Computed values

| formula | space group | case | functional | remark | result | experimental value |
|---|---|---|---|---|---|---|
| TaNbVN3 | P3m1 | - | PBE | - | mean density of states in a window of roughly ±0.2 eV centred on E_F 0.114 states/eV per atom | - |
| RbAuSe | #63 | (100) plane strained biaxially by +1.6% | HSE06@PBE | - | calculated electronic band gap 2.55 eV | - |
| rhombohedral lanthanum ferrite | - | - | PBE | doubtful | spin polarisation near the Fermi level -58.68 % | - |
| Ba2F2ClI | #99 | +1% [110] uniaxial strain | PBEsol | - | lattice constant a 4.427 Å; lattice parameter c 8.034 Å; volumetric mass density 5.010 g/cc; mean nearest-neighbour distance 2.868 Å; minimum first-shell coordination distance d_min of I 3.526 Å; first-shell I bond distance (max.) 4.504 Å | - |
| HfTiGe2 | Amm2 | +3% biaxial strain in the (001) plane | PET-OMAD-S (machine-learned potential) | - | strain energy 21.18 meV/atom; mean in-plane normal stress in the tension-positive convention 6.319 GPa | - |
| Hf2ZrSiO8 | #65 | - | PBEsol | - | ΔH_f -3.30 eV per atom | - |
| Hg2Zn2V2O9 | #165 | - | PBE+U | - | cell volume per atom 13.5 Å^3/atom | - |
| Al2B2N3P | #25 | - | rev-vdW-DF2 | - | ΔH_f -0.54 eV per atom | - |
| SnSi2Ge3 | #119 | (001) plane strained biaxially by +3% | PBEsol | doubtful | strain energy 14.71 meV/atom | - |
| Ge2SbGaTe5 | #156 | - | rev-vdW-DF2 | - | lattice constant a 4.195 Å; lattice parameter c 16.77 Å; volumetric mass density 6.334 g/cc; mean nearest-neighbour distance 2.928 Å; minimum first-shell coordination distance d_min of Ga 2.783 Å; first-shell Ga bond distance (max.) 3.093 Å | - |
| Na2MnF6 | #225 | - | HSE06 | - | maximum atom-resolved spin moment 2.884 μB | - |
| Ni2PClBr2 | - | ultrathin sheet, in-plane uniaxial ε = -1.5%, ⊥ shortest lattice translation | PBEsol | - | mean density of states in a window of roughly ±0.2 eV centred on E_F 0.424 states/eV per atom; spin polarisation near the Fermi level -12.55 %; maximum atom-resolved spin moment 0.740 μB; σ_2D (uniaxial, tensile positive) -1.027 N/m | - |
| ScIn2GaN4 | #8 | pressurized to 5 GPa | revTPSS | - | cell volume per atom 14.0 Å^3/atom | - |
| hexagonal chromium disilicide | - | +2% [0001] uniaxial strain | SevenNet-0 (machine-learned potential) | - | cell volume per atom 12.0 Å^3/atom | unstrained CrSi2 (P6422): volume = 12.02 Å³/atom (diffraction) |
| MoNbSe4 | P-6m2 | - | PBE+D3(BJ) | - | volumetric mass density 6.849 g/cc; mean nearest-neighbour distance 2.561 Å; lattice constant a 3.349 Å; lattice parameter c 12.60 Å; average Nb-site bond length (6 nearest neighbors) 2.580 Å | - |
| Ti2RuSeS2 | #5 | - | r2SCAN | - | mean density of states in a window of roughly ±0.4 eV centred on E_F 0.666 states/eV per atom | - |
| In4Ga3As7 | #160 | (0001) plane strained biaxially by -2% | PBEsol | - | strain energy 8.155 meV/atom; mean in-plane normal stress in the tension-positive convention -2.636 GPa | - |
| Ru3IrO8 | #12 | - | r2SCAN | - | lattice constant a 8.973 Å; lattice constant b 6.266 Å; lattice parameter c 4.485 Å; volumetric mass density 8.210 g/cc; mean nearest-neighbour distance 1.944 Å; conventional-cell β 90.03 ° | - |
| SrH2 | Fm-3m | - | PET-OMat-S (machine-learned potential) | - | cell volume per atom 16.9 Å^3/atom | SrH2 (Pnma): volume = 14.93 Å³/atom (293 K, diffraction) |
| NbMoN2 | P-3m1 | +1.5% shear strain between [1-100] and [0001] | PBEsol | - | mean nearest-neighbour distance 2.168 Å; minimum first-shell coordination distance d_min of Nb 2.190 Å; first-shell Nb bond distance (max.) 2.215 Å | - |
| rock-salt LaTe | Fm-3m | - | PBE | without LO-TO splitting | ω_max(Γ) 146 cm-1 | - |
| In3GaN4 | #156 | - | PBE | - | calculated electronic band gap 0.00 eV | - |
| AuBiNF | #156 | - | PBE+D3(BJ) | - | cell volume per atom 18.7 Å^3/atom | - |
| NbTi3O8 | #12 | (001) plane strained biaxially by -2% | PET-OMat-S (machine-learned potential) | - | cell volume per atom 10.9 Å^3/atom | - |